Simulation summary

zinc-blende CdS (space group F-43m), at 4 GPa
functional: HSE06
theoretical smallest direct gap: 2.001 eV
experiment: CdS (F-43m) at ambient pressure: band gap = 2.5 eV

SrHgO2 (space group R-3m), -1.5% biaxial strain in the (0001) plane
functional: r2SCAN
energy relative to the unstrained cell: 2.914 meV/atom
mean in-plane stress, positive in tension: -1.353 GPa

tetragonal TaRhCoAl (space group P4mm)
functional: PBEsol
remark: without LO-TO splitting
highest zone-center phonon: 342 cm⁻¹

tetragonal In2GaN3 (space group I4/mmm), same cell size and shape as Sc2GaN3
functional: PBEsol
mean distance to the nearest neighbour: 2.122 Å
mean distance from the In site to its 6 nearest neighbours: 2.218 Å